formula	symmetry	case	experimental value	method	remark	result
LiCoPO4	C2/c	-	LiCoPO4 (Pnma): optical gap 4.6 eV (powder, main absorption edge in diffuse reflectance)	DFT (PBEsol)	doubtful	calculated largest spacing between adjacent energy levels near the Fermi level 0.455 eV
Bi₂Al₄O₉	#55	-	-	MS0	-	calculated largest spacing between adjacent energy levels near the Fermi level 3.111 eV; calculated E_gap (HOMO-LUMO) 3.111 eV
FrY₂F₇	#65	-	-	HSE06 hybrid DFT	-	calculated largest spacing between adjacent energy levels near the Fermi level 8.506 eV; calculated E_gap (HOMO-LUMO) 8.506 eV
Ta₂PdS₆	#12	-	-	rVV10	-	N(E) within ~0.4 eV of E_F 0.139 states/eV per atom; VRH shear modulus G 24.26 GPa; isotropic Young's modulus in the Voigt–Reuss–Hill (VRH) scheme 62.22 GPa; VRH Poisson's ratio 0.282
InBi (indium monobismuthide)	#129	tin atom occupying a bismuth lattice site, 1 of 16 replaced	-	OFR2	-	N(E) within ~0.4 eV of E_F 0.379 states/eV per atom
ordered Sn₀.₂₅Ge₀.₅Si₀.₂₅SeS	#3	-	-	revPBE0	-	mixing energy relative to SnGe₂SiSe₈ and SnGe₂SiS₈ in the P2 structure 5.152 meV atom⁻¹
AgF (silver monofluoride)	#194	(10-10) surface plane, 7.9 Å thick	bulk AgF (Fm-3m): band gap 2.8 eV	HSE06 hybrid DFT	-	calculated band gap E_g 1.3 eV
Mg₂Zn₅O₇	#44	neutral zinc vacancy defect (site 3 of 3), 28-atom host supercell	-	r2SCAN meta-GGA	-	mean radial displacement of the defect's first coordination shell (positive outward) 0.199 Å; maximum atomic displacement in the host lattice 0.230 Å
USiS	#129	niobium atom occupying a uranium lattice site, 1 of 8 replaced	-	DFT-LDA	-	N(E) within ~0.4 eV of E_F 1.562 states/eV per atom; degree of spin polarisation around E_F 42.84 %; total spin magnetic moment of the cell 11.14 μ_B; highest spin magnetic moment among all atomic sites 1.571 μ_B
Pt₅In	-	film with its surfaces parallel to the (010) planes, ≈8-Å-thick layer, film plane {110} in the underlying cubic frame, outermost Pt exchanged for Pd	-	PBEsol+DMFT	-	largest screened d-shell local moment in the paramagnetic phase 0.052 μ_B; largest equal-time local magnetic moment of any d shell 0.646 μ_B; quasi-particle mass in units of the bare band mass 1.021
4H-Ag	P63/mmc	(10-11) surface, 4.2 Å film	Ag (Fm-3m): work function 4.7 eV (photoelectric)	r2SCAN meta-GGA	-	workfunction 4.5 eV
TiNbMoAl₅	#123	-	-	r2SCAN meta-GGA	-	lattice parameter a 3.916 Å; lattice constant c 8.222 Å
La₂MnGaO₆	#148	-	-	r²SCAN+rVV10	-	N(E) within ~0.4 eV of E_F 0.174 states/eV per atom; degree of spin polarisation around E_F 100 %; highest spin magnetic moment among all atomic sites 3.511 μ_B
HfNbN₂	#187	-	-	r²SCAN+SOC	-	N(E) within ~0.4 eV of E_F 0.286 states/eV per atom
YCuO₃	#57	nitrogen atom occupying an oxygen lattice site (next to 2 Cu), 1 of 24 replaced	-	r²SCAN+D3(BJ)-ATM	-	total spin magnetic moment of the cell 1 μ_B; highest spin magnetic moment among all atomic sites 0.680 μ_B
AgCuSn	#216	-	-	HSE12s	-	N(E) within ~0.2 eV of E_F 0.307 states/eV per atom; average electron speed at the Fermi level 13.61 10⁵ m/s
Y₂PtIn	-	film with its surfaces parallel to the (110) planes, ~10 Å thick, indexed on the ordered crystal's axes	-	rev-vdW-DF2	-	N(E) within ~0.2 eV of E_F 0.677 states/eV per atom
TaNbFe2B2	Amm2	C substituting for B (site 1 of 2), 1 in 10	-	PBEsol+DMFT	-	largest screened d-shell local moment in the paramagnetic phase 1.828 μ_B; largest equal-time local magnetic moment of any d shell 2.333 μ_B
ordered CsLiSe₀.₇₅S₀.₂₅	#8	-	-	PET-MAD-S 1.6 (machine-learned potential)	doubtful: the cell and its end members may not have kept one structure	mixing energy relative to CsLiSe and CsLiS in the Cmcm structure 0.764 meV atom⁻¹
Sn2Ge7Si3	Cm	Bi substituting for Sn (next to 3 Ge and 1 Si), 1 in 6	-	DFT (PBEsol)	doubtful	substitution energy E_sub 0.8 eV
ordered LiCdP₀.₅Sb₀.₅	#160	neutral cadmium self-interstitial, 24-site supercell, all Δμ = 0 relative to the elemental phases	-	r2SCAN meta-GGA	-	E_form 2.2 eV
(100)-oriented CuAl2-type Ta₂Ni surface	#140	9.2 Å thick	-	r2SCAN meta-GGA	-	N(E) within ~0.2 eV of E_F 1.002 states/eV per atom
(100)-oriented Sn₂SiGe₃ surface	#119	6.3 Å layer with hydrogen surface passivation	-	DFT (PBEsol)	-	IP 4.5 eV
Ni₂Si (dinickel silicide)	#59	(010) surface plane, 7.5 Å thick	-	MGGAC	-	N(E) within ~0.2 eV of E_F 0.584 states/eV per atom